Compound & Space group & observed & Functional & Volume per atom [Å3/atom] \\
\hline
CsBi$_3$Se$_5$ & Pnma & volume 32.86 Å³/atom (293 K, diffraction) & DFT (PBE) & 34.3 \\
beta-BeI$_2$ & - & volume 33.01 Å³/atom (diffraction) & DFT-LDA & 30.6 \\